DFT results

Within GGA-PBEsol, Mg6S5Te (P3m1) (remark: doubtful) is found to have a mean electronic relative permittivity of 4.489 and a long-wavelength refractive index (mean over directions) of 2.119.
Ge<sub>3</sub>Hf<sub>3</sub>N<sub>8</sub> (Pm, #6) was studied in GGA-PBEsol, where its volume equals 14.1 Å³/atom.
SbGaSe<sub>2</sub>Te (Pm, #6) (uniaxial strain ε = +4.5% along [100]) was studied in LDA, where its calculated band gap equals 0.00 eV.
SnGePb<sub>6</sub> (P-42m, #111) (-0.75% (001) biaxial strain) was studied in PET-MAD-S 1.6 (machine-learned potential), where its volume equals 38.0 Å³/atom.
Ag<sub>3</sub>Al<sub>5</sub> (Amm2, #38) was studied in GGA-PBEsol, where its lattice constant a equals 2.899 Å, its lattice constant b equals 7.977 Å, its lattice constant c equals 11.24 Å, its density equals 5.858 g/cm³, its mean distance to the nearest neighbour equals 2.779 Å and its shortest distance from Al to its first shell of neighbours equals 2.757 Å.
Within GGA-PBEsol, Sr<sub>2</sub>Sc<sub>2</sub>CAs<sub>2</sub> (P-6m2, #187) is found to have a volume of 24.8 Å³/atom.
Within PBE+D3(BJ), W<sub>3</sub>MoSe<sub>4</sub>Te<sub>4</sub> (Pmm2, #25) (-1.5% (010) biaxial strain) is found to have a longest distance from Mo to its first shell of neighbours of 2.702 Å and a strain normal to the (010) plane of 0.761 %.
Y<sub>2</sub>TaAsO<sub>8</sub> (Cm, #8) (-1% (100) biaxial strain) was studied in HSE, where its calculated smallest direct gap equals 4.881 eV.
rock-salt BaSe (Fm-3m, #225) was studied in PBE+D3, where its volume equals 36.9 Å³/atom. As measured, it has a volume of 35.94 Å³/atom (diffraction).
alarsite (AlAsO<sub>4</sub>) was studied in SevenNet-l3i5 (machine-learned potential), where its lowest optical phonon at the zone centre (negative if imaginary) equals 44.81 cm⁻¹.
Li<sub>2</sub>Co<sub>3</sub>NbO<sub>8</sub> (R-3m, #166) (uniaxial strain ε = -2% along [1-100]) was studied in PET-MAD-S 1.6+D3(BJ) (machine-learned potential), where its energy relative to the unstrained cell equals 2.297 meV/atom and its uniaxial stress, positive in tension equals -3.874 GPa.
Within GGA-PBE, Ta<sub>3</sub>NbCr<sub>2</sub>N<sub>6</sub> (Pm, #6) (↑↓↑↓ spin stacking of (001) planes) is found to have a density of states within about 0.4 eV of the Fermi level of 0.462 states/eV per atom, a largest spin moment on one atom of 1.544 μB and an energy relative to the ferromagnetic start of 48.00 meV per Cr atom.
Within HSE06@PBE, Si<sub>2</sub>GeO<sub>6</sub> (C222, #21) (+2.25% (001) biaxial strain) is found to have a calculated band gap of 6.47 eV.
Within PW91, Cu<sub>2</sub>GaAlO<sub>4</sub> (P-3m1, #164) is found to have an energy of formation of -1.71 eV/atom.
Within WC, RuPt (P4/mmm, #123) is found to have a lowest optical phonon at the zone centre (negative if imaginary) of 158.1 cm⁻¹.
In<sub>3</sub>Ga<sub>2</sub>N<sub>5</sub> (R3m, #160) was studied in GGA-PBE, where its shear modulus (Hill average) equals 62.48 GPa, its Young's modulus (Hill average) equals 162.4 GPa, its elastic constant C11 equals 229.4 GPa, its elastic constant C12 equals 89.09 GPa, its elastic constant C13 equals 75.25 GPa and its elastic constant C33 equals 279.8 GPa.
Within r2SCAN+D3(BJ), Ag<sub>2</sub>H<sub>2</sub>PCl (Amm2, #38) is found to have a calculated band gap of 0.00 eV.
Li<sub>2</sub>SmNd (Fm-3m, #225) was studied in PET-OMat-S (machine-learned potential), where its lowest optical phonon at the zone centre (negative if imaginary) equals 90.56 cm⁻¹.
tetragonal AgGaS<sub>2</sub> (+1% (001) biaxial strain) was studied in PET-OMat-S (machine-learned potential), where its lowest optical phonon at the zone centre (negative if imaginary) equals 36.24 cm⁻¹.
α-TeO<sub>2</sub> was studied in GGA-PBE, where its energy of formation equals -0.77 eV/atom. Experimentally, it has a formation enthalpy of -77.1 kcal/mol (298 K).
Within LDA, RuNiSi (F-43m) is found to have a lowest optical phonon at the zone centre (negative if imaginary) of 227.0 cm⁻¹.
MgZnO2 (Ima2) (+2.25% uniaxial strain along [010], other dimensions held) was studied in vdW-DF-C09, where its hole mass (harmonic mean over directions) equals 0.780 m_e, its energy relative to the unstrained cell equals 3.587 meV/atom and its uniaxial stress, positive in tension equals 4.261 GPa.
SnCdTe<sub>2</sub> (P4/mmm, #123) was studied in GGA-PBEsol, where its volume equals 28.9 Å³/atom.
BaCdOS (Cmcm, #63) was studied in r2SCAN+D3(BJ)-ATM, where its hole mass (harmonic mean over directions) equals 0.722 m_e.
Fe<sub>6</sub>Co<sub>5</sub>Ni (Pmmm, #47) (under +3% shear between [010] and [100]) was studied in GGA-PBEsol, where its density of states within about 0.4 eV of the Fermi level equals 0.901 states/eV per atom, its spin polarisation near the Fermi level equals -63.54 %, its largest spin moment on one atom equals 2.706 μB, its energy relative to the unstrained cell equals 4.581 meV/atom and its shear stress equals 4.302 GPa.
AuFeP (P-62m) was studied in GGA-PBE, where its density equals 10.23 g/cm³, its mean distance to the nearest neighbour equals 2.360 Å, its lattice constant a equals 6.817 Å, its lattice constant c equals 3.434 Å and its mean distance from the Au site to its 4 nearest neighbours equals 2.536 Å.
Within WC, skutterudite CoAs<sub>3</sub> (Im-3, #204) (under +4.5% shear between [001] and [110]) is found to have a calculated band gap of 0.00 eV. As measured, unstrained CoAs3 (Im-3) has a band gap of 0.25 eV (thermal gap, approximate).
Ti<sub>2</sub>CN (Cmmm, #65) (under +1.2% shear between [001] and [100]) was studied in GGA-PBEsol, where its density of states within about 0.4 eV of the Fermi level equals 0.312 states/eV per atom, its energy relative to the unstrained cell equals 0.830 meV/atom and its shear stress equals 2.336 GPa.
GaAlN<sub>2</sub> (P3m1, #156) (+1.5% (0001) biaxial strain) was studied in PET-OMAD-S (machine-learned potential), where its energy relative to the unstrained cell equals 6.387 meV/atom and its mean in-plane stress, positive in tension equals 6.143 GPa.
cubic SrTiO3 (Pm-3m) (+1.5% biaxial strain in the (001) plane) was studied in GGA-PBEsol (remark: doubtful), where its hole mass (harmonic mean over directions) equals 1.151 m_e.
Zn<sub>4</sub>GeSi<sub>3</sub>N<sub>8</sub> (P-4, #81) (-0.8% (110) biaxial strain) was studied in LDA, where its calculated band gap equals 3.22 eV.
MoSnS<sub>4</sub> (Cmmm, #65) (pressure: 2 GPa) was studied in GGA-PBE, where its calculated band gap equals 0.00 eV.